Calculated properties

monoclinic In1 N6 Sc5 (P2/m) was studied in GGA-PBEsol, where its calculated minimum direct energy gap equals 0.451 eV.
Na2BrI (R-3m) was studied in HSE, where its calculated minimum direct energy gap equals 4.341 eV.
Within DSH, baddeleyite-type NbNO (P21/c) (+1% biaxial strain in the (010) plane) is found to have a calculated minimum direct energy gap of 3.205 eV. As measured, NbNO (P21/c) has an optical gap of 2.1 eV (at an unstated temperature, on a film).
Within LMBJ, tetragonal potassium orthovanadate (K₃VO₄) (I4̄2m) is found to have a calculated minimum direct energy gap of 5.164 eV.
orthorhombic zinc metatitanate (ZnTiO₃) (Cmc2₁) (uniaxially strained by +3% along [010]) was studied in PBEsol+U, where its calculated minimum direct energy gap equals 2.570 eV. Measurements on unstrained ZnTiO3 (R-3) find a band gap of 3.06 eV.
Within HSE, orthorhombic Al2 P1 Sb1 (Pmc2₁) (under 4 GPa) is found to have a calculated minimum direct energy gap of 1.438 eV.
Within r²SCANh+SOC, rhombohedral Cd1 Pb3 S2 Se2 (R3m) (under uniaxial strain of -4.5% in the [112̄0] direction, other dimensions fixed) is found to have a calculated minimum direct energy gap of 0.798 eV, a ΔE vs. the undeformed cell of 14.48 meV atom⁻¹ and a uniaxial stress (tension positive) of -4.230 GPa.
trigonal Al2 Ga1 In3 N6 (P3m1) ((0001) plane strained biaxially by -2.4%) was studied in HSE, where its calculated minimum direct energy gap equals 1.480 eV, its ΔE vs. the undeformed cell equals 16.32 meV atom⁻¹ and its average in-plane stress (σ_xx + σ_yy)/2 (tensile > 0) equals -8.654 GPa.
Within GGA-PBEsol, Ti4Pt4Pb3Si (Pmm2) is found to have a calculated minimum direct energy gap of 0.649 eV.
monoclinic Ag1 O6 P3 (P2/m) was studied in MS-B86bl, where its calculated minimum direct energy gap equals 1.692 eV.
Within GGA-PBEsol, rhombohedral Be2 Cd1 S5 Zn2 (R3m) (under 4 GPa) is found to have a calculated minimum direct energy gap of 2.181 eV.
monoclinic Hf1 O8 Si2 Sn1 (C2/m) was studied in HSE, where its calculated minimum direct energy gap equals 4.764 eV.
Within MS1, CsPSSe2 (Immm) (+1.6% uniaxial strain along [100], other dimensions held) is found to have a calculated minimum direct energy gap of 2.032 eV.
Within rMGGAC, Ba2InPO6 (Fm-3m) (+0.75% biaxial strain in the (001) plane) is found to have a calculated minimum direct energy gap of 1.520 eV.
Within HSE, cubic Cs1 N2 P1 (Fd3̄m) is found to have a calculated minimum direct energy gap of 4.237 eV.
LiSe (Cmce) was studied in B3LYP, where its calculated minimum direct energy gap equals 2.316 eV.